First-principles data

compound & symmetry & system & measured & functional & remark & result \\
\hline
YAlO$_3$ & R$\bar{3}$c & - & - & DFT (PBE) & - & hole mass (harmonic mean over directions) 0.946 m_e \\
TaInSe$_2$ & P$\bar{6}$m2 & in the TaInS$_2$ lattice & - & DFT (PBEsol) & - & density of states within about 0.2 eV of the Fermi level 0.286 states/eV per atom; mean Fermi velocity 3.808 10⁵ m/s \\
MoGeSi & I4mm & +1.5% biaxial strain in the (001) plane & - & PET-OMAD-S (machine-learned potential) & - & volume 14.4 Å³/atom \\
Ni2MnHg & Fm-3m & - & - & PET-OMat-S (machine-learned potential) & - & volume 14.0 Å³/atom \\
InGaAlP$_3$ & P3m1 & - & - & DFT (PBEsol) & - & volume 21.9 Å³/atom \\
WMoS$_2$Se$_2$ & P$\bar{6}$m2 & +3% biaxial (0001) strain at constant perpendicular cell length & WMoS2Se2 (alloy, P63/mmc): optical gap 1.74 eV (nanostructure, UV-Vis absorbance) & rev-vdW-DF2 & doubtful: the gap is so narrow that the bands may be crossed or inverted & calculated band gap 0.06 eV \\
ordered NiSi$_{0.25}$Ge$_{0.75}$ & Pm & biaxially strained by +3% in the (100) plane & - & PET-OMat-S (machine-learned potential) & - & volume 13.5 Å³/atom \\
CoNiCu$_2$ & Imm2 & - & - & EAM (force field) & - & bulk modulus 133 GPa \\
VGeSi & F222 & - & - & PET-OMat-S (machine-learned potential) & - & lowest optical phonon at the zone centre (negative if imaginary) 129.2 cm⁻¹ \\
YLuAl₂O₆ & No. 121 & at 5 GPa & - & PET-OMat-S (machine-learned potential) & - & volume 9.9 Å³/atom \\
ordered GaP$_{0.5}$As$_{0.5}$ & C2/m & - & - & PET-OMat-S (machine-learned potential) & - & volume 22.7 Å³/atom \\
InSbNi2O6 & R3 & -1% biaxial strain in the (0001) plane & - & DFT (PBEsol) & - & volume 10.8 Å³/atom \\
MgCdZn$_2$O$_4$ & P1 & - & - & MACE-MPA-0 (machine-learned potential) & - & bulk modulus 96 GPa \\
GeAs$_2$S$_2$Te$_2$ & I$\bar{4}$m2 & - & - & DFT (r2SCAN) & - & density 5.235 g/cm³; mean distance to the nearest neighbour 2.686 Å; lattice constant a 5.481 Å; lattice constant c 11.44 Å; mean distance from the As site to its 6 nearest neighbours 2.735 Å \\
MoRuSi & F$\bar{4}$3m & - & - & PET-OMat-S (machine-learned potential) & - & lowest optical phonon at the zone centre (negative if imaginary) 232.2 cm⁻¹ \\
CdZn$_2$Se$_3$ & P3m1 & - & - & DFT (r2SCAN) & - & volume 24.7 Å³/atom \\